SCAN predicts that WS3 (P4/nmm) has a calculated band gap of 0.0 eV.
Experiment gives Sn3N4 (Fd-3m) a = 9.033 Å (powder X-ray diffraction) and a density of 7.42 g/cm³ (γ, spinel). PBE predicts that spinel tin nitride has a lattice constant a of 9.142 Å, a density of 7.167 g/cm³, a mean distance to the nearest neighbour of 2.147 Å and a shortest distance from Sn to another atom of 2.123 Å.
r²SCAN predicts that a nanosheet of ScSbSeTe2 (biaxially strained in plane by +1%) has an electron effective mass of 0.28 electron masses.
r²SCAN gives Th2In (I4/mcm) a volume of 31 Å³ per atom.
PET-OMAD-S (machine-learned potential) predicts that GaAlAsSb (P3m1) (biaxially strained by -1% in the (0001) plane) has a lowest optical phonon at the zone centre (negative if imaginary) of 51.90 cm⁻¹.
PBE predicts that WCr3O8 (Pm) (-0.5% biaxial strain in the (001) plane) has a longest distance from O to its first shell of neighbours of 2.100 Å and a strain normal to the (001) plane of 0.382 %.
optB86b-vdW predicts that CsO (Immm) has an electron effective mass of 0.59 electron masses.
r²SCAN predicts that NiFeSe2 (P-4m2) (remark: not the ground state; doubtful: it includes the strain energy of another functional's geometry) has a formation energy of -0.3 eV per atom.
GFN1-xTB (tight binding) gives C2Ge3Si7 (Cm) a volume of 19 Å³ per atom.
rVV10 predicts that protactinium oxytribromide (PaOBr3) (C2/m) (remark: without LO-TO splitting) has a highest zone-center phonon of 554 cm⁻¹.
As measured, unstrained SiO2 (P42/mnm) has a highest zone-centre phonon of 966.2 cm⁻¹ (Raman). PBEsol gives silica (SiO2) (Fd-3m) (biaxially strained by +1% in the (111) plane) (remark: without LO-TO splitting) a highest zone-center phonon of 1167 cm⁻¹.
Experiment gives NiAl (Pm-3m) a shear modulus of 71.5 GPa (B2, 298 K), a Young's modulus of 183.1 GPa (ultrasonic pulse-echo), a C11 of 204.6 GPa (single crystal) and a C12 of 135.4 GPa (single crystal). PBE predicts that B2 nickel monoaluminide (Pm-3m) has a density of states within about 0.2 eV of the Fermi level of 0.428 states/eV per atom, a mean Fermi velocity of 7.198 10⁵ m/s, a shear modulus (Hill average) of 70.71 GPa, a Young's modulus (Hill average) of 184.8 GPa, an elastic constant C11 of 203.2 GPa and an elastic constant C12 of 137.9 GPa.